{"compound": "Y2RuFeSi2", "space_group": "P-4m2", "method": "PET-OMat-S (machine-learned potential)", "lowest zone-center optical phonon frequency (negative if imaginary) [1/cm]": 121.6}
{"compound": "Ag3 Ni1", "space_group": "Cmmm, #65", "method": "PBE", "lowest zone-center optical phonon frequency (negative if imaginary) [1/cm]": 43.14}
{"compound": "Au3 Rb1 S2", "space_group": "C2/m, #12", "system": "uniaxial strain ε = -0.75% along [010]", "method": "r2SCAN", "volume per atom [Å³ per atom]": 27.9}
{"compound": "Zr6MnTe2", "space_group": "P-62m", "system": "+3% biaxial strain in the (10-10) plane", "method": "r2SCAN", "total magnetic moment per atom [Bohr magnetons per atom]": 0.28}
{"compound": "Fe3Co3Pt2", "space_group": "Pmmm", "system": "+1.5% uniaxial strain along [100]", "method": "PBEsol", "near-Fermi-level density of states (DOS, window half-width ≈ 0.2 eV) [states/eV per atom]": 0.996, "spin polarization near the Fermi level [%]": -56.11, "largest local magnetic moment (spin contribution) [Bohr magnetons]": 2.779, "strain energy per atom [meV/atom]": 1.314}
{"compound": "Fe7 Pd1", "space_group": "Cmmm, #65", "system": "uniaxial strain ε = +1% along [100]", "method": "CHGNet 0.3.0 (machine-learned potential)", "strain energy per atom [meV/atom]": 0.114, "uniaxial stress (tension positive) [GPa]": 0.270}
{"compound": "baddeleyite-type TiO2", "space_group": "P21/c, #14", "system": "under 6 GPa", "method": "PBE", "volume per atom [Å³ per atom]": 9.6, "experimental value": "TiO2 (P21/c) at ambient pressure: volume = 8.68 Å³/atom (diffraction)"}
{"compound": "orthorhombic BaBr2", "space_group": "Pnma, #62", "system": "under 2 GPa", "method": "PBEsol", "lattice parameter a [Å]": 7.953, "b-axis length [Å]": 4.802, "lattice parameter c [Å]": 9.691, "density ρ [g/cm^3]": 5.333, "average distance from each atom to its closest neighbor [Å]": 3.185, "minimum first-shell coordination distance d_min of Ba [Å]": 3.122, "experimental value": "BaBr2 (C23, Pnma) at ambient pressure: density = 4.781 g/cm³; BaBr2 (Pnma): a = 8.276, b = 4.956, c = 9.919 Å (quoted from Brackett et al., on the paper's own axes)"}